| formula | symmetry | theory | result | lab value |
|---|---|---|---|---|
| Cd2Cl7K3 | I4/mmm | DFT-PBE | density 2.711 g cm⁻³; mean NN distance 2.777 Å; a 5.279 Å; lattice constant c 25.94 Å; average distance from the Cd site to its 6 nearest neighbors 2.632 Å | - |
| AsHfNPb | P3m1 | rev-vdW-DF2 | density 9.002 g cm⁻³; mean NN distance 2.413 Å; a 3.428 Å; lattice constant c 8.602 Å; average distance from the Hf site to its 3 nearest neighbors 2.047 Å | - |
| CoNi | Pm-3m | DFT-PBEsol | density 9.284 g cm⁻³; mean NN distance 2.391 Å; a 2.761 Å; minimum pair distance r_min around Ni sites 2.391 Å | - |
| CHf | P63mc | DFT-PBEsol | density 10.21 g cm⁻³; mean NN distance 2.153 Å; a 3.572 Å; lattice constant c 22.42 Å; average distance from the Hf site to its 4 nearest neighbors 2.161 Å | CHf (fcc, Fm-3m): density = 12.3 g/cm³ |
| Ba2InO6V | P4/mmm | DFT-r2SCAN | density 6.532 g cm⁻³; mean NN distance 2.132 Å; a 4.079 Å; lattice constant c 8.198 Å; average distance from the V site to its 6 nearest neighbors 1.954 Å | - |
| GeIrRuSi | P4mm | DFT-PBE | density 11.81 g cm⁻³; mean NN distance 2.563 Å; a 2.931 Å; lattice constant c 6.446 Å; average distance from the Ir site to its 13 nearest neighbors 2.767 Å | - |
| Au | Fm-3m | DFT-PBEsol | density 18.98 g cm⁻³; mean NN distance 2.900 Å; a 4.101 Å; average distance from the Au site to its 12 nearest neighbors 2.900 Å | density = 19.3 g/cm³ (fc cubic, 293 K), a = 4.08 Å (fcc) |
| TiTaGe2 | R-3m | DFT-PBE | density 8.719 g cm⁻³; mean NN distance 2.601 Å; a 3.682 Å; lattice constant c 18.20 Å; average distance from the Ge site to its 6 nearest neighbors 2.612 Å | - |
| cubic BaZrO3 | Pm-3m | DFT-r2SCAN | density 6.171 g cm⁻³; mean NN distance 2.277 Å; a 4.206 Å; average distance from the Zr site to its 6 nearest neighbors 2.103 Å | density = 6.26 g/cm³ (cubic, theoretical (X-ray) density), a = 4.192 Å (cubic perovskite) |
| GeO4Sn | F-43m | DFT-PBEsol | density 2.872 g cm⁻³; mean NN distance 1.755 Å; a 8.390 Å; average distance from the Sn site to its 4 nearest neighbors 1.909 Å | - |
| NbWCo6 | P-6m2 | DFT-PBE | density 11.08 g cm⁻³; mean NN distance 2.496 Å; a 5.139 Å; lattice constant c 4.130 Å; average distance from the Nb site to its 12 nearest neighbors 2.577 Å | - |
| In3Na5O4 | Fmmm | DFT-PBE | density 4.041 g cm⁻³; mean NN distance 2.312 Å; a 9.406 Å; b lattice parameter 9.489 Å; lattice constant c 9.639 Å; average distance from the Na site to its 2 nearest neighbors 2.394 Å | - |